Simulation summary

With BEEF-vdW, we obtain for NiIn2 (P4/mmm) a volume of 20.8 Å³/atom.
With PET-OMat-S (machine-learned potential), we obtain for Mn5Si (Cmmm, no. 65) (at 8 GPa) a volume of 10.6 Å³/atom.
With LDA, we obtain for GeS2 (I-42d, no. 122) (+3% biaxial strain in the (001) plane) (remark: doubtful: it relaxed to a cell whose proportions differ from the given one's by over 8%) a volume of 22.5 Å³/atom. In experiments on unstrained GeS2 (I-42d), the volume is 22.88 Å³/atom (diffraction).
With rVV10, we obtain for Hf5C (R-3m, no. 166) a volume of 19.8 Å³/atom.
With SevenNet-0 (machine-learned potential), we obtain for ZnHg3Te4 (R3m, no. 160) a volume of 34.9 Å³/atom.
Calculations on GaAl4As5 (I-4, no. 82) with AM05 yield a volume of 23.0 Å³/atom.
With r2SCAN, we obtain for Ru5Pt (P-6m2, no. 187) a volume of 13.8 Å³/atom.
Calculations on Bi2ScAlO6 (R3, no. 146) with LDA yield a volume of 12.0 Å³/atom.